Computed values

Calculations on Pt2Ni2Rh3 in Cmcm with PET-OMat-S (machine-learned potential) yield a cell volume per atom of 13.7 Å^3/atom. Calculations on Al2NiCu3Ti2 in Pn-3m with EAM (force field) yield a cell volume per atom of 14.3 Å^3/atom. With r2SCAN, we obtain for ZrYAs in I4/mmm a cell volume per atom of 22.1 Å^3/atom. With HSE06, we obtain for YbCs2BrCl3 in Immm a cell volume per atom of 37.6 Å^3/atom. With PBEsol, we obtain for Zn3AlAu2Sc3 in Cm a cell volume per atom of 17.3 Å^3/atom. With vdW-DF-cx, we obtain for aluminium monotelluride in Fm-3m a cell volume per atom of 25.3 Å^3/atom. With PET-MAD-S 1.6 (machine-learned potential), we obtain for WTa4Nb2 in Cm a cell volume per atom of 17.8 Å^3/atom. Calculations on yttrium(III) iodide in R-3 with rev-vdW-DF2 yield a cell volume per atom of 42.1 Å^3/atom. In the lab, it shows a volume of 42.23 Å³/atom (293 K, diffraction). With PBEsol+U, we obtain for ilmenite-type zinc metasilicate a cell volume per atom of 8.8 Å^3/atom. In the lab, ZnSiO3 (C2/c) shows a volume of 11.05 Å³/atom (diffraction). With r2SCAN, we obtain for Pt2LaSrAs2 in P-3m1 a cell volume per atom of 23.1 Å^3/atom. With r2SCAN+D3(BJ)-ATM, we obtain for NbTi2CN2 in I4/mmm a cell volume per atom of 10.1 Å^3/atom. Calculations on PbSn3Pt12 in Im-3m with PET-OMAD-S (machine-learned potential) yield a cell volume per atom of 16.2 Å^3/atom. With r2SCAN, we obtain for PtFeHf2Sb2 in I-42d a cell volume per atom of 19.9 Å^3/atom. Calculations on TaAu4 in I4/m with HISS+SOC yield a cell volume per atom of 17.0 Å^3/atom. Calculations on palladium(IV) fluoride in I41md with LDA yield a cell volume per atom of 11.6 Å^3/atom. When PdF4 (Fdd2) is measured, the volume is 12.57 Å³/atom (diffraction). With HSE06, we obtain for AuRbS2 in P4/mbm a cell volume per atom of 27.4 Å^3/atom. Calculations on Ta2PtTe6 in C2/m with rVV10 yield a cell volume per atom of 28.5 Å^3/atom. Calculations on In2GeTe6 in C2/c with PBEsol yield a cell volume per atom of 37.9 Å^3/atom. Calculations on BiSb3Se4Te2 in Cm with PET-MAD-S 1.6+D3(BJ) (machine-learned potential) yield a cell volume per atom of 29.3 Å^3/atom. With r2SCAN, we obtain for ordered Hf1.5Ti1.5Al in Pmm2 a cell volume per atom of 18.6 Å^3/atom. Calculations on SnTi2NbS8 in C2 with r2SCAN+D3(BJ) yield a cell volume per atom of 20.5 Å^3/atom. Calculations on Ga3ZnIr2Fe4Ru2Ti4 in Fmm2 with MACE-MPA-0 (machine-learned potential) yield a cell volume per atom of 13.5 Å^3/atom. Calculations on MgCa2AsSb in Cmc21 with r2SCAN yield a cell volume per atom of 28.0 Å^3/atom. Calculations on Al2Ag5 in R-3m with EAM (force field) yield a cell volume per atom of 16.8 Å^3/atom. Calculations on Al2Cu2Ag3 in R3m with r2SCAN yield a cell volume per atom of 15.2 Å^3/atom. Calculations on ordered ScSe0.8S0.2 in I4/m with r2SCAN yield a cell volume per atom of 19.9 Å^3/atom. Calculations on ordered Hg0.25Zn0.75Te in Cm with Stillinger-Weber (force field) yield a cell volume per atom of 29.6 Å^3/atom. With PBEsol, we obtain for AgPt3Cu2Al10 in Amm2 a cell volume per atom of 14.8 Å^3/atom. With PBEsol, we obtain for TiPdAu2 in Pmmn a cell volume per atom of 15.9 Å^3/atom. Calculations on AgRhSr4 in C2/c with r2SCAN yield a cell volume per atom of 35.4 Å^3/atom. Calculations on TiRhP in F-43m with HSE06 yield a cell volume per atom of 15.4 Å^3/atom. Calculations on Pb3Li8 in C2/m with r2SCAN yield a cell volume per atom of 18.9 Å^3/atom. Experiment gives Pb3Li8 (R-3m) a volume of 19.03 Å³/atom (diffraction).